MgV2O4 (I4_1/amd) | r²SCAN | calculated band gap 0.67 eV
cubic lead titanate (Pm-3m) | r2SCAN, averaged at 300 K, over all directions | mean hole mass 0.49 mₑ
KPt3Si (P4mm) | r²SCAN | volume 18.5 Å³/atom
La4Mg3Rh2 (P2/m), (001) facet, slab: large | r²SCAN | adsorption energy of CH3 by r2SCAN 0.17 eV
NbV2C2 (R-3m) | r²SCAN | volume 11.1 Å³/atom
C6O3N6 (P2_1/c) | r2SCAN+rVV10 | bulk modulus 10 GPa
Fe3Ge (Pm-3m) | r²SCAN | largest atomic moment 2.73 μB | magnetisation 1.85 T | size of the spin polarisation at Fermi level 19 % | lead of parallel spins over the best other order 157 meV per magnetic atom; vs experiment: ordered moment 2.2 μB (for Fe, magnetization and Mossbauer spectroscopy), saturation moment per atom 1.65 μB (cubic L1_2 (ε1), 0 K)
vanadium tetraphosphide (C2/c) | r²SCAN | density 3.51 g/cm³ | cohesive energy 4.09 eV/atom
PtTe2 (P-3m1) | optB88-vdW | mean surface energy of the equilibrium shape 0.50 J/m² | share of the equilibrium shape on its main form of face 37 % | flatness of the equilibrium shape 2.36 | elongation of the equilibrium shape 1 | sphericity of the equilibrium shape 0.82 | formation energy of a 5 nm particle -0.254 eV per atom
LaAsP4 (P2_1/m) | r2SCAN+rVV10 | density 4.12 g/cm³ | energy above competing phases 9 meV/atom | cohesive energy 4.25 eV/atom
Ti2VC2 (C2/m) | r²SCAN | largest atomic moment 0.58 μB | magnetisation 0.00 T | size of the spin polarisation at Fermi level 0.00 % | lead of parallel spins over the best other order -23 meV per magnetic atom
ordered Bi2Te1.5Se1.5 (R3m) | r2SCAN+rVV10 | energy of formation -0.37 eV/atom